DFT results

Formula & Space group & Case & Theory & Bulk modulus [GPa] & experiment \\
\hline
CdZnS2 & P3m1 & - & PBEsol & 67 & - \\
Y2AlN3 & P-3m1 & - & PBEsol & 187 & - \\
nitratine (sodium nitrate) & R-3c & - & PBEsol & 29 & bulk modulus 26.2 GPa \\
wurtzite boron nitride & - & under 16 GPa & PBEsol & 444 & BN (P63mc): bulk modulus 375 GPa (synchrotron powder diffraction in a diamond anvil cell to 66 GPa) \\
TiTaMo2 & Fm-3m & - & EAM (force field) & 204 & - \\
Nb3CN2 & I4/mmm & - & r²SCAN & 290 & - \\
TaHfC2 & P4/mmm & - & PET-OMAD-S (machine-learned potential) & 268 & - \\
TaMo & Pm-3m & - & PET-OMAD-S (machine-learned potential) & 215 & - \\
ordered Ga0.5Al0.5N & P4/mmm & - & PBEsol & 249 & - \\
TiCuAl2 & R3m & - & PET-OMAD-S (machine-learned potential) & 101 & - \\
TaWC & P3m1 & - & r²SCAN & 300 & - \\
Sb4C3 & R-3m & - & PET-OMAD-S (machine-learned potential) & 56 & - \\
Ti3AlGe & Pm-3m & - & PBE & 90 & - \\
luzonite-type In0.25Ga0.75P & - & - & PBEsol & 79 & - \\
BaAuP & P63/mmc & - & PBEsol & 68 & - \\
LaScInN3 & I4mm & - & PET-MAD-S 1.6 (machine-learned potential) & 135 & - \\